Computed values

According to PET-MAD-S 1.6 (machine-learned potential), Sn4Na9 (space group Cmcm) (+1% biaxial strain in the (001) plane) has a volume of 28 A^3/atom. Measurements on unstrained Sn4Na9 (Cmcm) find a volume of 28.99 Å³/atom (diffraction).
According to PET-OMAD-S (machine-learned potential), Na6ZnGe2 (space group C2/m) has a volume of 25 A^3/atom.
According to LDA, ordered Si0.5Ge0.5O2 (space group P-4m2) (remark: doubtful: it relaxed to a cell whose proportions differ from the given one's by over 8%) has a volume of 10 A^3/atom.
According to PBEsol, TiSe (titanium(II) selenide) (space group Pnma) has a volume of 17 A^3/atom. Experiment gives it a volume of 17.56 Å³/atom (diffraction).
According to PET-MAD-S 1.6 (machine-learned potential), NiRu (space group R-3m) (-0.75% biaxial strain in the (0001) plane) has a volume of 12 A^3/atom.
According to PBEsol, baddeleyite titanium(IV) oxide has a volume of 10 A^3/atom. Experiment gives it a volume of 8.68 Å³/atom (diffraction).
According to PBE, Pb2Co7K4 (space group R-3m) has a volume of 26 A^3/atom.
According to PBEsol, cubic antiperovskite Ca3SbN has a volume of 22 A^3/atom. Experiment gives it a volume of 22.87 Å³/atom (diffraction).
According to rev-vdW-DF2, ReTe2 (space group R3m) (at 1.5 GPa) has a volume of 25 A^3/atom.
At the PBEsol level, Y3LuSi6N8O6 (space group Cm) shows a volume of 12 A^3/atom.
According to SevenNet-0 (machine-learned potential), Be2NbScSi2 (space group P-3m1) (at 4 GPa) has a volume of 13 A^3/atom.
At the PBE level, La2MgO4 (space group I4/mmm) shows a volume of 14 A^3/atom.
At the PET-OMat-S (machine-learned potential) level, BeCdSi2P4 (space group I-4) (at 12 GPa) shows a volume of 17 A^3/atom.
According to PBE, WZrHf2C4 (space group C2/m) (-1.5% biaxial strain in the (100) plane) has a volume of 12 A^3/atom.
According to SevenNet-0+D3(BJ) (machine-learned potential), zinc-blende InP (space group F-43m) has a volume of 26 A^3/atom. In the lab, it shows a volume of 25.03 Å³/atom (diffraction).
At the PET-OMat-S (machine-learned potential) level, ordered SnS0.5Se0.25Te0.25 (space group C2/m) shows a volume of 28 A^3/atom.